Q: What does r2SCAN meta-GGA give for CrHfSi (#62)?
A: The maximum local moment m_max is 2.52 μ_B, the spontaneous magnetization is 0.00 T, the magnitude of the spin polarization at the Fermi level is 0.00 % and the E(lowest non-FM order) − E(FM) is -220 meV per magnetic atom.

Task: estimate the r2SCAN+rVV10 result for AuLaSb2 (#129).
Answer: V/N 26.1 Å3/atom
In the lab, it shows a volume of 25.66 Å³/atom (diffraction).

Task: estimate the r2SCAN meta-GGA result for Mn20W3C6 (#166) (remark: the magnetic order is undecided).
Answer: maximum local moment m_max 2.94 μ_B, spontaneous magnetization 0.00 T, magnitude of the spin polarization at the Fermi level 0.00 % and E(lowest non-FM order) − E(FM) -36 meV per magnetic atom

Task: estimate the the RPA on the spins' coupling (on r2SCAN+U's orbitals) result for Mn3P2O8 (#14).
Answer: RPA ferromagnetic stabilization energy -9 meV per magnetic atom

Task: estimate the HSE06 hybrid DFT result for Ga2Cu2Te3S (#5).
Answer: calculated smallest valence-to-conduction band separation at the same k-point 1.48 eV

Task: estimate the r2SCAN meta-GGA result for MgPbO3 (#161).
Answer: formation enthalpy -1.79 eV per atom

Task: estimate the r2SCAN meta-GGA result for ScRh3B2 (P6/mmm).
Answer: calculated VBM–CBM gap 0.00 eV

Q: What does r2SCAN, at 300 K with vibrations give for rock-salt DyP?
A: The equilibrium volume at 300 K (r2SCAN + phonons) is 22.93 Å3/atom.

Q: What does the RPA on the volume (on r2SCAN's orbitals) give for Th3Pd2Si4 (C2/m)?
A: The RPA atomic volume is 20.75 Å3/atom.

Task: estimate the r2SCAN+rVV10 result for InPdSb (#216).
Answer: compression modulus 96 GPa

Q: What does r2SCAN meta-GGA give for Cr2MgB2 (#139) (without spin polarization)?
A: The formation enthalpy is 0.06 eV per atom.

Q: What does r2SCAN meta-GGA give for VTiO3 (11-23) (#161)?
A: The surface energy σ is 1.63 J/m^2.

Task: estimate the r2SCAN meta-GGA result for LiFe3Ni12 (Im-3m).
Answer: compression modulus 192 GPa

Task: estimate the HSE06 hybrid DFT result for GaCa3As3 (#62).
Answer: calculated smallest valence-to-conduction band separation at the same k-point 1.02 eV and calculated band gap with SOC 0.94 eV

Task: estimate the G0W0@r2SCAN, before the exciton result for Y2TiWO8 (C2).
Answer: calculated G0W0 band gap without excitonic effects 4.81 eV

Task: estimate the r2SCAN+rVV10 result for the (11-20) surface of Te2Se (P63mc).
Answer: surface energy σ 0.29 J/m^2

Task: estimate the r2SCAN meta-GGA result for RhNi2Y6 (#71).
Answer: V/N 23.9 Å3/atom

Task: estimate the G0W0 with spin-orbit coupling result for La2SrSe4 (#122).
Answer: calculated VBM–CBM gap 3.08 eV

Q: What does r2SCAN+rVV10 give for MgBe2H6 (Ibam)?
A: The ρ is 0.95 g/cm3, the E_compound − E_competing phases is 25 meV atom⁻¹ and the cohesion energy is 2.75 eV per atom.

Task: estimate the r2SCAN+rVV10 result for V3Se2 (I4/mmm).
Answer: V/N 17.0 Å3/atom

Q: What does r2SCAN+rVV10 give for CdSnSbP (I212121)?
A: The V/N is 29.5 Å3/atom.

Q: What does r2SCAN+DMFT at 600 K, paramagnetic give for TiHf2N3 (#164) (double counting: following, bands: r2scan, kelvin: 600)?
A: The paramagnetic DMFT band gap is 0.0 eV, the mass enhancement m*/m from DFT+DMFT is 1.12, the local magnetic moment at long times in dynamical mean-field theory is 0.12 μ_B and the instantaneous local moment (DFT+DMFT) is 1.438 μ_B.

Q: What does r2SCAN meta-GGA give for GaTa4C3 (10-10) (#194)?
A: The WF is 3.74 eV.

Q: What does r2SCAN+rVV10 give for rock-salt BiSc (#225)?
A: The V/N is 26.8 Å3/atom.

Q: What does HSE06 hybrid DFT give for half-Heusler GaLiSi?
A: The calculated smallest valence-to-conduction band separation at the same k-point is 2.14 eV.

Q: What does r2SCAN meta-GGA give for Sn8CoY4 (#25)?
A: The formation enthalpy is -0.56 eV per atom.

Q: What does r2SCAN meta-GGA give for Fe3Cr (110) (#221)?
A: The surface energy σ is 2.37 J/m^2.

Task: estimate the HSE06 hybrid DFT result for CdZn2O3 (Cc).
Answer: net spin moment 0.00 Bohr magnetons per atom

Q: What does r2SCAN meta-GGA give for Rh3V13 (#38)?
A: The V/N is 13.2 Å3/atom.

Q: What does the RPA on the spins' coupling (on r2SCAN+U's orbitals) give for MoNiSr2O6 (#87)?
A: The RPA ferromagnetic stabilization energy is -14 meV per magnetic atom.

Task: estimate the r2SCAN meta-GGA result for Ga5Co6Fe (#65).
Answer: shear modulus 94 GPa and E 241 GPa

Q: What does r2SCAN meta-GGA give for Bi2Fe (#140)?
A: The maximum local moment m_max is 3.00 μ_B, the spontaneous magnetization is 0.00 T, the magnitude of the spin polarization at the Fermi level is 0.00 % and the E(lowest non-FM order) − E(FM) is -24 meV per magnetic atom.